* LiNiTe2O8 [P-1]: r²SCAN+U (remark: the magnetic order is undecided) net moment 0.08 μB per atom
* SrTi(PO4)2 [C2/c]: r²SCAN+rVV10 net moment 0.00 μB per atom
* Sc2GeTe4 [R-3m]: DFT (r2SCAN) net moment 0.00 μB per atom
* HfTa5Mo6 [Immm]: DFT-PBEsol net moment 0.00 μB per atom
* 2H-BaNiO3 [P63/mmc]: r²SCAN+U net moment 0.00 μB per atom
* Zn8Se7S [F-43m]: r²SCAN+rVV10 net moment 0.00 μB per atom
* TiV3C2As2 [P3m1]: DFT-PBEsol net moment 0.00 μB per atom
* SrZn(CO3)2 [R-3]: r²SCAN+rVV10 net moment 0.00 μB per atom
* Ga24ReB7N32 [P1]: DFT (r2SCAN) net moment 0.00 μB per atom
* HoMn6Ge6 [P6/mmm]: DFT (r2SCAN) (remark: 4f moments left out) net moment 0.00 μB per atom
* Ge2Te3 [C2/m]: r²SCAN+rVV10 net moment 0.00 μB per atom
* In31RhTe16S32 [Cm]: r²SCANh net moment 0.00 μB per atom
* KSmTe2 [R-3m]: hybrid DFT (HSE06) (remark: 4f moments left out) net moment 0.00 μB per atom
* SrPd2Ga2 [P4/nmm]: DFT (r2SCAN) net moment 0.00 μB per atom
* Sc2Rh6P [Fm-3m]: DFT-PBEsol net moment 0.00 μB per atom
* Cu2InBSe4 [I-4]: r²SCAN+rVV10 net moment 0.00 μB per atom
* Ta2Al3C4 [P63/mmc]: DFT (r2SCAN) net moment 0.00 μB per atom
* Nd2SiP [Cmcm]: hybrid DFT (HSE06) (remark: 4f moments left out) net moment 0.00 μB per atom
* Li2Cd3Cl8 [C2/m]: r²SCAN+rVV10 net moment 0.00 μB per atom
* ZrIrZn [Cmcm]: DFT-PBEsol net moment 0.00 μB per atom
* PrNiGe2 [Cmcm]: DFT (r2SCAN) (remark: 4f moments left out) net moment 0.00 μB per atom [lab value: saturation moment per atom 0.6375 μB (along b, 5 K, SQUID magnetometry at 5 T along the easy b axis)]
* Sc3Sb2S [Immm]: DFT (r2SCAN) net moment 0.00 μB per atom
* InAl3As4 [P-43m]: DFT (r2SCAN) net moment 0.00 μB per atom
* SnGe4O9 [C2]: DFT (r2SCAN) net moment 0.00 μB per atom